In experiments on MnCr2S4 (Fd-3m), the ordered moment is 4.7 μB (for Mn, at 4.2 K, by neutron diffraction). GGA-PBEsol gives joegoldsteinite (MnCr2S4) (remark: not the ground state) a maximum local spin moment of 4.098 μ_B. DFT-LDA gives Y2O3 in P21/m, no. 11 (remark: doubtful: it includes the strain energy of another functional's geometry) an energy relative to the Ia-3 phase of 64.54 meV atom⁻¹. When MgZn2O3 (alloy, P63mc) is measured, the band gap is 3.99 eV (film, optical transmission). DFT-LDA predicts that MgZn2O3 in Cmc21 (+1.6% uniaxial strain along [010], other dimensions held) has a calculated smallest valence-to-conduction band gap at the same k-point of 1.258 eV. GGA-PBEsol gives ordered Ga0.5Sc0.5N in P-4m2, no. 115 a ΔHf of -1.08 eV per atom.